{"compound": "SnZnSSe", "system": "ultrathin sheet", "method": "PBEsol", "lattice parameter a [Å]": 3.925, "b-axis length [Å]": 4.589, "mean nearest-neighbor separation [Å]": 2.402, "thickness excluding van der Waals radii [Å]": 2.616, "shortest S nearest-neighbour distance [Å]": 2.279, "maximum distance from S to its first-shell neighbors [Å]": 2.279}
{"compound": "RuRe₄", "space_group": "No. 139", "system": "under 3 GPa", "method": "PBE", "lattice parameter a [Å]": 2.743, "unit-cell parameter c [Å]": 19.44, "volumetric mass density [g/cc]": 19.21, "mean nearest-neighbor separation [Å]": 2.727}
{"compound": "Nb2O5", "space_group": "Pmmn", "system": "-1% uniaxial strain along [001]", "method": "PBEsol", "lattice parameter a [Å]": 3.823, "b-axis length [Å]": 12.92, "unit-cell parameter c [Å]": 3.913, "volumetric mass density [g/cc]": 4.567, "mean nearest-neighbor separation [Å]": 1.864, "shortest Nb nearest-neighbour distance [Å]": 1.793, "measured": "unstrained Nb2O5 (phase not stated): density = 4.5 g/cm³"}
{"compound": "2H delafossite CuGaO₂", "system": "(0001) biaxial strain, ε = +3%", "method": "PBE", "lattice parameter a [Å]": 3.112, "unit-cell parameter c [Å]": 11.43, "volumetric mass density [g/cc]": 5.726, "mean nearest-neighbor separation [Å]": 1.914, "shortest O nearest-neighbour distance [Å]": 1.868, "maximum distance from O to its first-shell neighbors [Å]": 2.051, "measured": "unstrained CuGaO2 (R-3m): density = 6.034 g/cm³ (X-ray)"}
{"compound": "Ni2In-type Cu₂In", "system": "under 5 GPa", "method": "r2SCAN", "lattice parameter a [Å]": 4.363, "unit-cell parameter c [Å]": 5.221, "volumetric mass density [g/cc]": 9.335, "mean nearest-neighbor separation [Å]": 2.549, "shortest In nearest-neighbour distance [Å]": 2.519, "maximum distance from In to its first-shell neighbors [Å]": 2.837, "measured": "Cu2In (NiAs type, P63/mmc) at ambient pressure: a = 4.27, c = 5.24 Å (composition may deviate from nominal)"}
{"compound": "MnFeAs2O6", "space_group": "Cm", "system": "+0.5% biaxial strain in the (001) plane", "method": "PBE", "lattice parameter a [Å]": 5.883, "b-axis length [Å]": 5.587, "unit-cell parameter c [Å]": 8.168, "volumetric mass density [g/cc]": 4.431, "mean nearest-neighbor separation [Å]": 1.862, "shortest As nearest-neighbour distance [Å]": 1.840}
{"compound": "Zr₂TiVSi₄", "space_group": "No. 25", "system": "under 9 GPa", "method": "r2SCAN", "lattice parameter a [Å]": 3.579, "b-axis length [Å]": 7.266, "unit-cell parameter c [Å]": 4.704, "volumetric mass density [g/cc]": 5.343, "mean nearest-neighbor separation [Å]": 2.533, "shortest V nearest-neighbour distance [Å]": 2.464}
{"compound": "ilmenite-type MgTiO₃", "method": "PBE", "lattice parameter a [Å]": 5.096, "unit-cell parameter c [Å]": 14.02, "volumetric mass density [g/cc]": 3.797, "mean nearest-neighbor separation [Å]": 1.913, "measured": "a = 5.054, c = 13.898 Å (ilmenite, ceramic, hexagonal setting, X-ray diffraction), density = 4 g/cm³ (hexagonal, approximate)"}
{"compound": "ordered Na₀.₇₅Li₀.₂₅S", "space_group": "No. 164", "system": "(0001) biaxial strain, ε = -1.2%", "method": "LDA", "lattice parameter a [Å]": 4.242, "unit-cell parameter c [Å]": 9.647, "volumetric mass density [g/cc]": 2.255, "mean nearest-neighbor separation [Å]": 2.452, "shortest Na nearest-neighbour distance [Å]": 2.676, "maximum distance from Na to its first-shell neighbors [Å]": 2.835}
{"compound": "zinc-blende CdS", "method": "PBEsol", "lattice parameter a [Å]": 5.827, "volumetric mass density [g/cc]": 4.850, "mean nearest-neighbor separation [Å]": 2.523, "measured": "a = 5.83 Å (zincblende, 300 K), density = 4.82 g/cm³ (cubic)"}
{"compound": "CsCl-type MnRh", "method": "PBE", "lattice parameter a [Å]": 3.033, "volumetric mass density [g/cc]": 9.398, "mean nearest-neighbor separation [Å]": 2.626, "measured": "a = 3.044 Å (diffraction)"}
{"compound": "Li₄CoF₇", "space_group": "No. 216", "method": "PBE", "remark": "doubtful", "lattice parameter a [Å]": 8.365, "mean nearest-neighbor separation [Å]": 1.855}
{"compound": "BaPbZr₂O₆", "space_group": "No. 123", "method": "PBEsol", "lattice parameter a [Å]": 4.168, "unit-cell parameter c [Å]": 8.330, "volumetric mass density [g/cc]": 7.149, "mean nearest-neighbor separation [Å]": 2.251, "shortest Pb nearest-neighbour distance [Å]": 2.938, "maximum distance from Pb to its first-shell neighbors [Å]": 2.947}
{"compound": "ordered SrHf₀.₅Zr₀.₅O₃", "space_group": "No. 87", "system": "(001) biaxial strain, ε = -1%", "method": "PBE", "lattice parameter a [Å]": 5.739, "unit-cell parameter c [Å]": 8.409, "volumetric mass density [g/cc]": 6.486, "mean nearest-neighbor separation [Å]": 2.188, "shortest O nearest-neighbour distance [Å]": 2.074, "maximum distance from O to its first-shell neighbors [Å]": 2.113}
{"compound": "YbMg₂SbBi", "space_group": "No. 156", "system": "ε_[0001] = -1.5%, uniaxial", "method": "PBE", "lattice parameter a [Å]": 4.734, "unit-cell parameter c [Å]": 7.491, "volumetric mass density [g/cc]": 6.309, "mean nearest-neighbor separation [Å]": 2.974, "shortest Mg nearest-neighbour distance [Å]": 2.890, "maximum distance from Mg to its first-shell neighbors [Å]": 3.368}
{"compound": "Sr₂RuO₂S₂", "space_group": "No. 44", "method": "PBE", "lattice parameter a [Å]": 3.873, "b-axis length [Å]": 4.617, "unit-cell parameter c [Å]": 14.52, "volumetric mass density [g/cc]": 4.765, "mean nearest-neighbor separation [Å]": 2.316, "shortest O nearest-neighbour distance [Å]": 1.937}
{"compound": "YIn₂Ga₉N₁₂", "space_group": "No. 1", "system": "(010) biaxial strain, ε = +1.5%", "method": "PBE", "lattice parameter a [Å]": 6.417, "b-axis length [Å]": 6.649, "unit-cell parameter c [Å]": 8.667, "volumetric mass density [g/cc]": 5.846, "mean nearest-neighbor separation [Å]": 1.998, "shortest In nearest-neighbour distance [Å]": 2.117}
{"compound": "ordered In₀.₅Ga₀.₅P₀.₅Sb₀.₅", "space_group": "No. 160", "system": "ε_[0001] = -0.8%, uniaxial", "method": "PBE", "lattice parameter a [Å]": 4.294, "unit-cell parameter c [Å]": 21.27, "volumetric mass density [g/cc]": 4.945, "mean nearest-neighbor separation [Å]": 2.590, "shortest Ga nearest-neighbour distance [Å]": 2.559, "maximum distance from Ga to its first-shell neighbors [Å]": 2.681}
{"compound": "alpha-HGaO₂", "method": "PBEsol", "lattice parameter a [Å]": 9.800, "b-axis length [Å]": 2.975, "unit-cell parameter c [Å]": 4.472, "volumetric mass density [g/cc]": 5.232, "mean nearest-neighbor separation [Å]": 1.387, "shortest H nearest-neighbour distance [Å]": 1.043, "measured": "a = 9.791, b = 2.973, c = 4.517 Å (293 K, diffraction, on the paper's own axes), density = 5.2 g/cm³ (orthorhombic)"}
{"compound": "ordered BeI₁.₂₅Br₀.₇₅", "space_group": "No. 1", "system": "(001) biaxial strain, ε = -0.5%", "method": "r2SCAN+D3(BJ)", "lattice parameter a [Å]": 6.887, "b-axis length [Å]": 6.910, "unit-cell parameter c [Å]": 8.362, "volumetric mass density [g/cc]": 3.958, "mean nearest-neighbor separation [Å]": 2.286, "shortest Br nearest-neighbour distance [Å]": 2.191}
{"compound": "Au₁₀CdSn", "space_group": "No. 5", "system": "(001) biaxial strain, ε = +0.75%", "method": "PBEsol", "lattice parameter a [Å]": 10.08, "b-axis length [Å]": 5.184, "unit-cell parameter c [Å]": 8.585, "volumetric mass density [g/cc]": 17.02, "mean nearest-neighbor separation [Å]": 2.844, "shortest Cd nearest-neighbour distance [Å]": 2.839}
{"compound": "Fe₂PtNi₉", "space_group": "No. 123", "method": "PBE", "lattice parameter a [Å]": 3.586, "unit-cell parameter c [Å]": 10.73, "volumetric mass density [g/cc]": 10.05, "mean nearest-neighbor separation [Å]": 2.498}
{"compound": "GeSbSe", "space_group": "Pnna", "system": "-0.75% biaxial strain in the (001) plane", "method": "PBE+D3(BJ)", "lattice parameter a [Å]": 5.338, "b-axis length [Å]": 10.71, "unit-cell parameter c [Å]": 12.00, "volumetric mass density [g/cc]": 5.296, "mean nearest-neighbor separation [Å]": 2.482, "shortest Se nearest-neighbour distance [Å]": 2.392}
{"compound": "TiWTe8", "space_group": "P422", "system": "+2.4% biaxial strain in the (001) plane", "method": "PBEsol", "lattice parameter a [Å]": 6.581, "unit-cell parameter c [Å]": 6.707, "volumetric mass density [g/cc]": 7.159, "mean nearest-neighbor separation [Å]": 2.824, "shortest W nearest-neighbour distance [Å]": 2.820, "maximum distance from W to its first-shell neighbors [Å]": 2.820}
{"compound": "Mo₃P", "space_group": "No. 121", "system": "ε_[001] = -0.75%, uniaxial", "method": "PBEsol", "lattice parameter a [Å]": 9.760, "unit-cell parameter c [Å]": 4.764, "volumetric mass density [g/cc]": 9.332, "mean nearest-neighbor separation [Å]": 2.451, "shortest P nearest-neighbour distance [Å]": 2.425, "maximum distance from P to its first-shell neighbors [Å]": 2.492, "measured": "unstrained Mo3P (I-42m): a = 9.793, c = 4.825 Å (173 K, diffraction); unstrained Mo3P (α-V3S type, I-42m): density = 9.07 g/cm³ (298 K)"}
{"compound": "CdHg4ZnS6", "space_group": "Cm", "method": "PBEsol", "lattice parameter a [Å]": 7.071, "b-axis length [Å]": 12.25, "unit-cell parameter c [Å]": 7.076, "volumetric mass density [g/cc]": 6.738, "mean nearest-neighbor separation [Å]": 2.444, "∠(a, c) of the conventional cell [degrees]": 109.4}
{"compound": "α-Li₃N", "system": "(0001) biaxial strain, ε = -0.5%", "method": "PBEsol", "lattice parameter a [Å]": 3.591, "unit-cell parameter c [Å]": 3.851, "volumetric mass density [g/cc]": 1.345, "mean nearest-neighbor separation [Å]": 1.999, "shortest Li nearest-neighbour distance [Å]": 1.926, "maximum distance from Li to its first-shell neighbors [Å]": 2.073, "measured": "unstrained Li3N (P6/mmm): a = 3.658, c = 3.873 Å (time-of-flight powder neutron diffraction), density = 1.27 g/cm³"}
{"compound": "TmCo₅Sb", "space_group": "No. 62", "method": "PBE", "lattice parameter a [Å]": 8.058, "b-axis length [Å]": 4.797, "unit-cell parameter c [Å]": 10.24}
{"compound": "HfPbO4", "space_group": "P-4m2", "system": "at 5 GPa", "method": "PBEsol", "lattice parameter a [Å]": 3.602, "unit-cell parameter c [Å]": 5.361, "volumetric mass density [g/cc]": 10.73, "mean nearest-neighbor separation [Å]": 2.080, "average nearest-neighbor distance at the 4-coordinate Pb site [Å]": 2.118}
{"compound": "Ga₄B₂N₃P₃", "space_group": "No. 156", "method": "rev-vdW-DF2", "lattice parameter a [Å]": 3.092, "unit-cell parameter c [Å]": 19.38, "volumetric mass density [g/cc]": 4.508, "mean nearest-neighbor separation [Å]": 1.980, "shortest Ga nearest-neighbour distance [Å]": 1.915, "maximum distance from Ga to its first-shell neighbors [Å]": 2.879}
{"compound": "Fe2NiPtB4", "space_group": "Pm", "system": "-1% biaxial strain in the (001) plane", "method": "PBEsol", "lattice parameter a [Å]": 3.933, "b-axis length [Å]": 3.081, "unit-cell parameter c [Å]": 5.527, "volumetric mass density [g/cc]": 10.13, "mean nearest-neighbor separation [Å]": 1.961, "shortest B nearest-neighbour distance [Å]": 1.819}
{"compound": "SeS2", "space_group": "C2", "system": "+1% biaxial strain in the (010) plane", "method": "PBE+D3(BJ)", "lattice parameter a [Å]": 7.205, "b-axis length [Å]": 4.234, "unit-cell parameter c [Å]": 9.405, "volumetric mass density [g/cc]": 3.313, "mean nearest-neighbor separation [Å]": 2.147, "shortest Se nearest-neighbour distance [Å]": 2.278}